Computed values

MgCd2Sc6Pb3 [#12] / WC / calculated band gap 0.0 eV
TiGeO4 [Cmmm] / SevenNet-0 (machine-learned potential) / formation energy -2.4 eV per atom
InAl2 [#164] / DFT (r2SCAN) / lowest optical phonon at the zone centre (negative if imaginary) 44.78 cm⁻¹
WFeNi6 [#123], at 10 GPa / DFT (r2SCAN) / net magnetic moment 0.7 μB per atom
Nb2VSi2 [#127] / SCAN / volume 15 Å³ per atom
Ni10AlGaAs2 [#139] / DFT-PBEsol / volume 12 Å³ per atom
RuAg [#221] / r2SCAN-L / density of states within about 0.2 eV of the Fermi level 1.677 states/eV per atom / mean Fermi velocity 3.318 10⁵ m/s
In2Se3S2 [Cm] / DFT (r2SCAN) / bulk modulus 24 GPa
Pt2AuSn4 [#166], +2% biaxial strain in the (0001) plane / DFT-PBEsol / volume 22 Å³ per atom
IrAl2 [#225], +2% uniaxial strain along [111] / DFT-PBEsol / density of states within about 0.2 eV of the Fermi level 0.423 states/eV per atom / mean Fermi velocity 8.370 10⁵ m/s / energy relative to the unstrained cell 2.628 meV/atom / uniaxial stress, positive in tension 2.601 GPa
Ga4Al3NSb6 [#160] / EV93 / density of states within about 0.4 eV of the Fermi level 0.086 states/eV per atom
RbNiO6I [#149], at 6 GPa / DFT (r2SCAN) (remark: doubtful: two programs disagree under PBEsol) / extinction coefficient at 589 nm 0.577 / refractive index at 193 nm 1.373 / extinction coefficient at 193 nm 0.655
Tl2PbSe3 [#2], on the lattice of Tl2GeSe3 / DFT-PBEsol / mean distance to the nearest neighbour 2.734 Å / mean distance from the Pb site to its 4 nearest neighbours 2.936 Å
SnHgZn2Te2Se2 [#1] / MACE-MPA-0 (machine-learned potential) / shear modulus (Hill average) 7.63 GPa / Young's modulus (Hill average) 20.64 GPa / Poisson's ratio (Hill average) 0.353 / longitudinal speed of sound in a polycrystal 2.402 km/s / transverse speed of sound in a polycrystal 1.145 km/s / elastic Debye temperature 122.3 K
LaCo2Zn2 [#139], on the lattice of LaPt2Zn2 / hybrid DFT (HSE06) / net magnetic moment 0.6 μB per atom
C4H10F4GeS2 [#14] / rVV10 / calculated band gap 3.9 eV
Cu4Al [#198], +2% biaxial strain in the (001) plane / DFT (r2SCAN) / calculated band gap 0.0 eV
Sr2Ca2Sb2Se [#139] / WC / volume 34 Å³ per atom
NaSn2As2 [R-3m], +1.5% uniaxial strain along [1-100] / DFT (r2SCAN) (remark: doubtful: this method may have relaxed the cell to another structure than the given one) / volume 26 Å³ per atom [experimental value: unstrained NaSn2As2 (R-3m): volume 25.55 Å³/atom (diffraction)]
Ta2Nb2Cr6CoNi [P2/m] / MACE-MPA-0 (machine-learned potential) / formation energy -0.1 eV per atom
NaLiZnO2 [#156], -3.6% uniaxial strain along [0001], other dimensions held / hybrid DFT (HSE06) / calculated band gap 3.5 eV
Ru2PtPdNi4 [#25], -2% biaxial strain in the (010) plane / DFT (r2SCAN) / density of states within about 0.2 eV of the Fermi level 1.587 states/eV per atom / energy relative to the unstrained cell 9.626 meV/atom / mean in-plane stress, positive in tension -6.485 GPa
Mn6CoAl [#123] / DFT-PBEsol (remark: doubtful) / density 7.801 g/cm³ / mean distance to the nearest neighbour 2.449 Å / lattice constant a 3.551 Å / lattice constant c 7.016 Å / mean distance from the Mn site to its first shell of neighbours 2.622 Å
KNaZn3O4 [#8], +1.5% biaxial strain in the (001) plane / DFT (r2SCAN) (remark: doubtful) / hole mass (harmonic mean over directions) 1.321 m_e